Computed values

| Crystal | Symmetry | System | Method | Remark | Result | measured |
|---|---|---|---|---|---|---|
| cubic BaSrInVO6 | F-43m, cubic | - | r2SCAN meta-GGA | - | formation energy -2.7 eV atom⁻¹ | - |
| tetragonal KRb3Li4Te4 | I4mm, tetragonal | -1.5% (001) biaxial strain | HSE06 hybrid DFT | - | relative change in the (001) interplanar spacing 1.417 % | - |
| CaCuAsF | P4/nmm | - | HSE06 hybrid DFT | doubtful | electronic density of states near the Fermi level (within about 0.2 eV) 0.215 states/eV per atom | - |
| monoclinic CaNb2Se6 | C2/m, monoclinic | - | DFT-LDA | doubtful: it includes the strain energy of another functional's geometry | formation energy -0.8 eV atom⁻¹ | - |
| pyrite-type SiN2 | - | +2.4% (001) biaxial strain | PET-OMAD-S+D3(BJ) (machine-learned potential) | - | volume per atom 8 A^3/atom | - |
| orthorhombic Mg2TiO4 | Imma, orthorhombic | external pressure of 4 GPa | HSE06 hybrid DFT | - | longest Mg bond length in the first coordination shell 2.114 angstrom; change in cell volume -2.455 % | - |
| InGa2BP4 | P1 | - | r2SCAN meta-GGA | - | ΔE vs. Amm2 order -11.40 meV atom⁻¹ | - |
| tetragonal LiAg2TaSe4 | I-4, tetragonal | -4.5% strain applied along the [100] axis | r2SCAN meta-GGA | doubtful | m_e* 0.76 m_0 | - |
| tetragonal SnBr2 | P42/mnm, tetragonal | - | TASK | - | calculated smallest valence-to-conduction band gap at the same k-point 2.749 eV | SnBr2 (Pnma): band gap 3.5 eV (single crystal, 300 K, optical absorption) |
| orthorhombic CaLa2O4 | Cmcm, orthorhombic | - | SevenNet-l3i5 (machine-learned potential) | - | volume per atom 17 A^3/atom | - |
| monoclinic Sr3CaZn4O8 | Pm, monoclinic | - | vdW-DF2 | - | m_e* 0.33 m_0 | - |
| B20 CrGe | P213, cubic | - | MACE-MPA-0 (machine-learned potential) | - | formation energy 0.0 eV atom⁻¹ | - |
| Mn3Sn | P63/mmc | at 2 GPa | r2SCAN meta-GGA | doubtful | volume per atom 16 A^3/atom | - |
| tetragonal ordered In0.75Ga0.25As | I4/mmm, tetragonal | external pressure of 1.5 GPa | r2SCAN meta-GGA | - | length of lattice vector a 5.580 angstrom; cell length c 11.12 angstrom; ρ 6.844 g/cm³; avg. NN distance r_NN 2.728 angstrom; d_min(Ga–first shell) 2.637 angstrom; longest Ga bond length in the first coordination shell 2.790 angstrom | - |
| cubic Au2Pb | Fm-3m, cubic | - | r2SCAN meta-GGA | doubtful | ρ 13.44 g/cm³ | - |
| orthorhombic CaZn2O3 | Immm, orthorhombic | - | HSE06 hybrid DFT | - | m_e* 0.31 m_0 | - |
| orthorhombic Au2Ag6Sb | Immm, orthorhombic | - | r2SCAN meta-GGA | - | volume per atom 18 A^3/atom | - |
| rhombohedral AgSbS2 | R-3m, rhombohedral | - | PET-OMat-S (machine-learned potential) | - | formation energy -0.1 eV atom⁻¹ | AgSbS2 (phase not stated): formation enthalpy -103 kJ/mol (298 K, EMF) |
| cubic MgMo5Se8 | F-43m, cubic | - | r2SCAN meta-GGA | - | volume per atom 22 A^3/atom | - |
| rhombohedral InAl3PSb3 | R3m, rhombohedral | - | r2SCAN meta-GGA | - | length of lattice vector a 4.325 angstrom; cell length c 42.24 angstrom; ρ 4.309 g/cm³; avg. NN distance r_NN 2.580 angstrom | - |
| orthorhombic SrMgO2 | Cmcm, orthorhombic | - | LDA+U | - | directional harmonic mean hole mass ⟨1/m_h*⟩⁻¹ 1.161 m_0 | - |
| orthorhombic CoRhPt4 | Cmmm, orthorhombic | - | DFT (PBEsol) | - | magnetic moment 0.6 μB per atom | - |
| Pd3Ni3Ag2AuSn6 | R3 | +2% biaxial strain in the (10-10) plane | PET-OMAD-S (machine-learned potential) | - | volume per atom 18 A^3/atom | - |
| ZrNbC | P-3m1 | at 5 GPa | AM05 | - | electronic density of states near the Fermi level (within about 0.4 eV) 0.730 states/eV per atom | - |
| tetragonal FeCo2Ni | I-4m2, tetragonal | - | DFT-LDA | - | formation energy 0.0 eV atom⁻¹ | - |
| orthorhombic Sc3Ga2Al3As8 | Cmm2, orthorhombic | - | DFT (PBEsol) | - | formation energy -0.5 eV atom⁻¹ | - |
| monoclinic In6PN2Sb3 | Cm, monoclinic | - | DFT (PBEsol) | - | volume per atom 26 A^3/atom | - |
| BaYLiTe3 | P21/m | - | HSE06 hybrid DFT | - | calculated E_g 1.6 eV | - |
| orthorhombic SrPtIn | Pnma, orthorhombic | - | vdW-DF-cx | - | volume per atom 24 A^3/atom | - |
| Cu6Si | R-3m | - | r2SCAN meta-GGA | - | volume per atom 12 A^3/atom | - |
| cubic InSnBi | P-43m, cubic | - | r2SCAN meta-GGA | doubtful | electronic density of states near the Fermi level (within about 0.4 eV) 0.547 states/eV per atom | - |
| trigonal ordered TiS1.2Te0.8 | P3m1, trigonal | - | r2SCAN+D3(BJ) | - | electronic density of states near the Fermi level (within about 0.4 eV) 0.455 states/eV per atom | - |